crystal, symmetry, system, measured, theory, remark, result
CsAuF6, "R-3m, no. 166", (0001) in-plane biaxial strain of +0.5%, "unstrained CsAuF6 (R-3): highest zone-centre phonon 640 cm⁻¹ (powder, infrared absorption)", DFT-PBEsol, without LO-TO splitting, highest optical phonon frequency at Γ 615 cm^-1
TaAu5, C2/m, -, -, DFT-HSE06, -, mean atomic volume 17.6 Å³ per atom
FeSi2, P4/mmm, -2% uniaxial strain along [001], -, DFT-PBEsol, -, lowest zone-center optical phonon frequency (negative if imaginary) 230.5 cm^-1
SiGe, "Pmma, no. 51", under 3 GPa pressure, -, DFT-PBEsol, -, mean atomic volume 20.6 Å³ per atom
AgAuZnSiSe4, I-4, -, -, PET-MAD-S 1.6+D3(BJ) (machine-learned potential), -, formation energy -0.34 eV atom⁻¹
rhombohedral CaC6, -, -, -, vdW-DF3-opt1, -, mean atomic volume 10.3 Å³ per atom
TiWS2Te2, P-6m2, -, -, DFT (LDA), without LO-TO splitting, highest optical phonon frequency at Γ 368 cm^-1
Hf2GaC, "R-3m, no. 166", uniaxial [11-20] strain of +1.5%, -, DFT-r2SCAN, -, cell length c 20.71 Å; ρ 11.21 g/cm3; mean nearest-neighbor separation 2.425 Å; d_min(Hf–first shell) 2.262 Å; first-shell Hf bond distance (max.) 2.282 Å; average Poisson strain -0.330 %